Calculated properties

[PBE] Ni3ZnB2 (C2/m, No. 12): compression modulus = 196 GPa
[r2SCAN] calcium superoxide (C2/m, No. 12): ρ_calc = 2.69 g/cm³, formation energy with respect to competing phases = 131 meV atom⁻¹, E_coh per atom = 3.87 eV/atom, D(E_F) = 0.05 per eV per atom
[PBE] U2IrGa3 (Pmma, No. 51): volume = 18.4 Å3/atom
[r2SCAN] U2BeN (Cmcm, No. 63) (remark: the magnetic order is undecided): total magnetic moment per atom = 0.00 Bohr magnetons per atom
[r2SCAN+rVV10] Th2Ru5PdC2 (P4/mmm, No. 123), non-spin-polarized: ρ_calc = 12.18 g/cm³, E_coh per atom = 6.88 eV/atom, D(E_F) = 0.585 per eV per atom
[r2SCAN] K3SeF (Pm-3m): ρ_calc = 2.71 g/cm³, formation energy with respect to competing phases = -1 meV atom⁻¹, E_coh per atom = 3.14 eV/atom
[a test of r2SCAN's magnetic order (no splitting calculated)] CrNbO4 (I41md): mean altermagnetic spin-splitting energy calculated with the HSE06 hybrid functional = 0.000 eV
[r2SCAN] Y2Co17C (C2/m): maximum local magnetic moment = 1.99 μB, μ_0M_s = 1.36 T, absolute DOS spin polarization at E_F = 57 %, energy by which FM order is favored over the best competing order = 97 meV per magnetic atom
[r2SCAN+U] MnFeO2 (I-42d): total magnetic moment per atom = 0.25 Bohr magnetons per atom
[r2SCAN] Lu4Al2O (I4/mmm, No. 139): calculated VBM–CBM gap = 0.00 eV
[r2SCAN] Ac2Ti3Si2O13 (Pm, No. 6): calculated direct band gap = 2.69 eV
[vdW-DF3-opt2] La2TeI2 (R-3m, No. 166): volume = 37.8 Å3/atom
[r2SCAN] LaLuIr4P4 (P4/mmm, No. 123): ΔH_f = -0.95 eV/atom
[PBE] PtZn (Pm-3m, No. 221): ΔH_f = -0.51 eV/atom
[HSE06] Tl2HgSe4 (I-4): calculated VBM–CBM gap = 0.57 eV
[PBE] MoIr3 (Pm-3m): ΔH_f = -0.27 eV/atom
[r2SCAN] YMnRu (Imma): total magnetic moment per atom = 0.00 Bohr magnetons per atom
[r2SCAN+rVV10] Ce3O3Br2 (P4/nmm, No. 129): ρ_calc = 6.33 g/cm³, formation energy with respect to competing phases = 30 meV atom⁻¹, E_coh per atom = 6.20 eV/atom
[r2SCAN] BeBC (P-3m1, No. 164): volume = 6.6 Å3/atom
[PBEsol+DMFT at 600 K with a fixed double counting, paramagnetic] WMnB2 (Amm2, No. 38), double counting: fixed, kelvin: 600: calculated paramagnetic-phase band gap from dynamical mean-field theory = 0.0 eV, largest screened local moment along one axis from paramagnetic DMFT = 1.8 μB, largest single-axis instantaneous local moment from dynamical mean-field theory = 2.48 μB
[r2SCAN+rVV10] calcium chloride iodide (P-3m1, No. 164): calculated VBM–CBM gap = 3.88 eV
[HSE06] lanthanum niobate (I41/a, No. 88): calculated direct band gap = 5.85 eV; vs expt.: LaNbO4 (C2/c): optical gap = 4.35 eV (from a fit that allows for excitons, at an unstated temperature, by diffuse reflectance, on a powder)
[r2SCAN] K2HgO2 (I4/mmm, No. 139): shear modulus of elasticity = 16 GPa, Young modulus = 41 GPa
[r2SCAN+rVV10] RbGe3AsS5 (C2, No. 5): calculated VBM–CBM gap = 1.34 eV